Computed values

Formula, Space group, System, Theory, Volume [Å³ per atom], experiment
NiO2F2, P-1, -, vdW-DF, 12.1, -
La₂Ir₂Au, No. 71, -, PBEsol, 21.8, -
InGaAl₄P₂Sb₄, No. 8, -, GAM, 28.1, -
BaMg₂Zn₂, No. 139, -, PET-MAD-S 1.6 (machine-learned potential), 25.8, -
LiMoOsAl, No. 216, "biaxial ε∥ = +2.4%, (001) plane", PBEsol, 13.9, -
Ca2MgRu2, Immm, -, PBEsol, 21.3, -
CuTi2Sb3, P-4m2, -, r²SCAN, 19.7, volume 22.18 Å³/atom (diffraction)
Ni2ZnSb, Fm-3m, -, LDA, 13.1, -
Ag₂CdPbS₄, No. 121, -, r²SCAN, 25.4, -
MgGa₅O₈, No. 216, -, HSE06, 10.6, -
ordered AlP₀.₂₅As₀.₅Sb₀.₂₅, No. 121, uniaxial [100] strain of +1%, HSE06, 23.7, -
HfZr₂Pd, No. 123, -, SevenNet-0 (machine-learned potential), 20.9, -